Calculated properties

Within GFN1-xTB (tight binding), Pb$_5$STe$_4$ (space group #139) is found to have a lowest zone-centre optic mode frequency (negative when imaginary) of -182.6 cm-1. Ga$_3$AlP$_3$As (space group #8) (biaxial ε$_∥$ = +3%, (001) plane) was studied in PBEsol+D3(BJ), where its harmonic average of the effective mass of holes over crystal directions equals 0.199 m_e, its strain energy equals 17.00 meV/atom and its ⟨σ$_∥$⟩ (tension positive) equals 4.282 GPa. Within RPBE, TiHf$_2$VO$_8$ (space group #3) (remark: doubtful: it includes the strain energy of another functional's geometry) is found to have an E$_{form}$ of -2.95 eV/atom. Al2PAs (space group R3m) was studied in PBE0, where its computed smallest direct gap equals 3.611 eV. CaAuNiP$_2$ (space group #119) was studied in MACE-MPA-0 (machine-learned potential), where its volume per atom equals 16.8 A^3/atom. ordered K0.5Rb1.5NiO2 (space group Amm2, #38) was studied in PBE, where its volume per atom equals 23.0 A^3/atom. Ti$_4$Pt$_3$NiGe$_4$ (space group #160) (biaxial ε$_∥$ = -1.5%, (0001) plane) was studied in r2SCAN, where its strain along the (0001) plane normal equals 1.161 %. Within PBEsol, Cd$_2$Zn$_6$S$_7$Se (space group #8) (biaxial ε$_∥$ = +0.75%, (010) plane) is found to have a conduction-band effective mass of 0.14 m_e. Within SCAN, rock-salt HfC (space group Fm-3m) is found to have a volume per atom of 12.3 A^3/atom. In2GaAlS6 (space group R3) was studied in PBE+D3, where its volume per atom equals 20.0 A^3/atom. Within r²SCAN+rVV10, Ca$_2$Mn$_2$N (space group #123) (biaxial ε$_∥$ = -1%, (001) plane) is found to have an electronic density of states near the Fermi level (within about 0.4 eV) of 0.617 states/eV per atom. NaNbO$_2$ (space group #194) was studied in PBE, where its computed bandgap equals 1.36 eV. Within PBE, HfZrMnSi$_4$ (space group #63) is found to have a net spin moment of 0.27 μB per atom. Within rSCAN, LaPdInGa (space group #65) (remark: doubtful: it includes the strain energy of another functional's geometry) is found to have an E$_{form}$ of -0.78 eV/atom. Within SevenNet-l3i5 (machine-learned potential), scandium aluminate (ScAlO$_3$) (space group #8) is found to have a volume per atom of 11.4 A^3/atom. In experiments on ScAlO3 (Pnma), the volume is 9.30 Å³/atom (diffraction). Within revPBE, CoNi$_2$Si$_6$ (space group #164) (biaxial ε$_∥$ = +0.75%, (0001) plane) is found to have a volume per atom of 13.6 A^3/atom.